Calculated properties

GaB4As5 [Cm] was studied in HISS, where its calculated band gap equals 1.44 eV.
Within DFT-r2SCAN, alpha-ZnP2 [P43212] (+2% biaxial strain in the (001) plane) is found to have a calculated band gap of 1.54 eV. When unstrained ZnP2 (P41212) is measured, the band gap is 2.22 eV (4.2 K, indirect absorption edge).
Within DFT-HSE06, trigonal In2AuPd2 [P3m1, No. 156] is found to have a calculated band gap of 0.00 eV.
Rh2O3(II)-type indium oxide ((001) in-plane biaxial strain of +4.5%) was studied in DFT-r2SCAN, where its calculated band gap equals 1.05 eV. In the lab, unstrained In2O3 (Ia-3) shows an optical gap of 3.7 eV (roughly, the onset of strong absorption, above a weak onset, at an unstated temperature).